Calculated properties

Compound	Symmetry	System	Method	Remark	Highest zone-center phonon [cm-1]	experimental value
SrGaTaSe₅	C2/c, No. 15	-	MACE-MPA-0 (machine-learned potential)	without LO-TO splitting	246	-
Y₂W	I4/mmm, No. 139	-	SevenNet-0 (machine-learned potential)	without LO-TO splitting	182	-
Hf₆AlGaN	P3m1, No. 156	-	GGA-PBEsol	without LO-TO splitting	518	-
Cd₄Mg₃S₂Se₅	R3m, No. 160	-	PET-OMat-S (machine-learned potential)	without LO-TO splitting	311	-
orthorhombic FeSe₂	-	-	WC	without LO-TO splitting	310	-
TaZrAl₄	F4̄3m, No. 216	-	PET-OMAD-S (machine-learned potential)	without LO-TO splitting	522	-
Hf₂SnSSe₅	P3m1, No. 156	-	PET-OMAD-S+D3(BJ) (machine-learned potential)	without LO-TO splitting	294	-
C₁₀H₁₀Cl₆IN₂P	C2/m, No. 12	-	PET-MAD-S 1.6+D3(BJ) (machine-learned potential)	without LO-TO splitting	3211	-
Fe₃CoPd₄	P4/mmm, No. 123	-	SevenNet-l3i5 (machine-learned potential)	without LO-TO splitting	280	-
TaMnCoAl	F4̄3m, No. 216	-	PET-OMat-S+D3(BJ) (machine-learned potential)	without LO-TO splitting	345	-
MgSnC₂N₄	R3̄m, No. 166	-	GGA-PBEsol	without LO-TO splitting	2188	-
Nb₂Au₄Cd₃	P3̄m1, No. 164	-	PET-MAD-S 1.6 (machine-learned potential)	without LO-TO splitting	154	-
C₄H₄BI₃N₂	P1̄, No. 2	-	rVV10	without LO-TO splitting	3141	-
RuCo₃Ge₃Si	R3, No. 146	-	PET-OMat-S (machine-learned potential)	without LO-TO splitting	401	-
PdF₂	P4₂/mnm, No. 136	lattice fixed to that of NiF₂	GGA-PBEsol	without LO-TO splitting	668	-
Sc₂Pd₃ZnSi₄	P4̄m2, No. 115	-	MACE-MPA-0 (machine-learned potential)	without LO-TO splitting	366	-
Co₅CuAg₆	Cmmm, No. 65	-	EAM (force field)	without LO-TO splitting	231	-
AgRhSe2	R-3m	-	GGA-PBEsol	without LO-TO splitting	216	-
Ca₂MgCu₄Ga₃	P4̄m2, No. 115	-	PET-OMat-S (machine-learned potential)	without LO-TO splitting	248	-
ScAuS₂	R3̄m, No. 166	-	GGA-PBEsol	without LO-TO splitting	272	-
Sn₄NO	I4₁md, No. 109	-	PET-OMat-S (machine-learned potential)	without LO-TO splitting	356	-
Ru₄Co₂MnNi	Amm2, No. 38	-	PET-OMat-S (machine-learned potential)	without LO-TO splitting	264	-
Fe2Ga3	P-3m1	-	GGA-PBEsol	without LO-TO splitting	304	-
Ti₂V₂C₃N	R3̄m, No. 166	-	GGA-PBEsol	without LO-TO splitting	725	-
SrGeF6	R-3	-	SevenNet-0 (machine-learned potential)	without LO-TO splitting	597	-
TiO2	P63/mmc	at 4 GPa	GGA-PBEsol	without LO-TO splitting	1062	TiO2 (P42/mnm) at ambient pressure: highest zone-centre phonon 828 cm⁻¹ (300 K, polarised Raman)
BaFe₂Sb₄O₁₄	C2/c, No. 15	-	MACE-MPA-0 (machine-learned potential)	without LO-TO splitting	756	-
TiCo₂CuAl₂	Amm2, No. 38	-	EAM (force field)	doubtful: it relaxed to a cell whose proportions differ from the given one's by over 8%; without LO-TO splitting	303	-
HfSiSe	P4/nmm, No. 129	-1% biaxial strain parallel to (100)	GGA-PBEsol	without LO-TO splitting	341	-
Sc₂O₂Se	P3̄m1, No. 164	-	GGA-PBEsol	without LO-TO splitting	496	-
Sc₃Tl	Pm3̄m, No. 221	-	vdW-DF-cx	without LO-TO splitting	225	-
CdHg₄Te₅	I4̄, No. 82	-	GGA-PBEsol	without LO-TO splitting	148	Hg0.8Cd0.2Te (alloy, F-43m): highest zone-centre phonon 154.2 cm⁻¹ (film, 30 K, far-infrared reflectivity)